DFT results

Task: estimate the G0W0 with spin-orbit coupling result for LiAlSe₂ (I4̄2d, no. 122).
Answer: calculated band gap 4.81 eV
In the lab, LiAlSe2 (Pna21) shows a band gap of 3.6 eV (powder, optical band gap).

Task: estimate the DFT-r2SCAN result for the (10-11) surface of LaGeSbO6 (P312).
Answer: surface energy 1.08 J/m²